MgBeZn2Te4 (No. 160) | r²SCAN | E_form: -0.62 eV atom⁻¹
NaTlCaS2 (No. 12) | r²SCAN | E_form: -1.38 eV atom⁻¹
Y2RuAgC (P4/mmm) | HSE06 | E_form: -0.48 eV atom⁻¹
thallium lead triiodide (TlPbI3) (No. 148) | LDA (remark: doubtful: it includes the strain energy of another functional's geometry) | E_form: -0.85 eV atom⁻¹
Hg2Be3S4Se (R3m) | PBEsol | E_form: -0.56 eV atom⁻¹
Ba2Ag2Al (Immm) | rVV10 | E_form: -0.28 eV atom⁻¹
TiZrSe4 (No. 164) | rev-vdW-DF2 | E_form: -1.27 eV atom⁻¹
ZrIn2Ga (I4/mmm) | vdW-DF2 | E_form: -0.07 eV atom⁻¹
Hf2ZrTi3N6 (C2/m) | HSE06 | E_form: -1.77 eV atom⁻¹
AgZr4InC2 (No. 187) | r²SCAN | E_form: -0.70 eV atom⁻¹
Sr2CdSb2 (No. 36) | PET-MAD-S 1.6 (machine-learned potential) | E_form: -1.04 eV atom⁻¹
NaYRuH6 (No. 216) | r2SCAN+SOC | E_form: -0.60 eV atom⁻¹
BaCu2 (No. 227) | PBEsol | E_form: 0.15 eV atom⁻¹
tantalum hemihydride (Ta2H) (No. 141) | PET-MAD-S 1.6 (machine-learned potential) | E_form: -0.09 eV atom⁻¹; vs measured: Ta2H (phase not stated): formation enthalpy = -32.6 kJ/mol (single crystal, 298 K)
CdAlSbSe (No. 160) | PBEsol+D3(BJ) | E_form: -0.29 eV atom⁻¹
HfGa2Al (No. 139) | r²SCAN | E_form: -0.38 eV atom⁻¹
HgInBr (No. 216) | PBEsol | E_form: -0.39 eV atom⁻¹
Ba3CaP4As4 (No. 8) | PBEsol | E_form: -0.75 eV atom⁻¹
InGa3Sb4 (No. 160) | PBEsol+D3(BJ) (remark: doubtful: it includes the strain energy of another functional's geometry) | E_form: -0.02 eV atom⁻¹
RuSi (Pnma) | LAK (remark: doubtful: it includes the strain energy of another functional's geometry) | E_form: -0.53 eV atom⁻¹; vs measured: RuSi (phase not stated): formation enthalpy = -84.098 kJ/mol
SrCuSbF (No. 129) | LDA (remark: doubtful: it includes the strain energy of another functional's geometry) | E_form: -1.79 eV atom⁻¹
Ba10LaMg (No. 139) | PBEsol | E_form: 0.06 eV atom⁻¹
NaAlTe2 (No. 164) | PBEsol | E_form: -0.62 eV atom⁻¹
HfZrGe2O8 (No. 65) | OFR2 (remark: doubtful: it includes the strain energy of another functional's geometry) | E_form: -2.57 eV atom⁻¹
WMoCrC3 (No. 174) | revTPSS (remark: doubtful: it includes the strain energy of another functional's geometry) | E_form: -0.15 eV atom⁻¹
Cd3Pt4Cu (No. 139) | r2SCAN+SOC (remark: doubtful: it includes the strain energy of another functional's geometry) | E_form: -0.29 eV atom⁻¹
Ir4CuAl3 (No. 123) | HSE06 (remark: doubtful: it includes the strain energy of another functional's geometry) | E_form: -0.86 eV atom⁻¹
RbBaAgVSe4 (No. 82) | vdW-DF-cx (remark: doubtful: it includes the strain energy of another functional's geometry) | E_form: -0.93 eV atom⁻¹
LaCo2Ag (No. 123) | r²SCAN | E_form: 0.40 eV atom⁻¹
Rh2CdHg3 (No. 65) | HSE06 | E_form: -0.04 eV atom⁻¹
Ba2Zn2PSbF2 (No. 99) | LDA | E_form: -1.92 eV atom⁻¹
Pd2In3 (No. 164) | WC | E_form: -0.48 eV atom⁻¹; vs measured: formation enthalpy = -276.1 kJ/mol (powder, 320 K, tin solution calorimetry)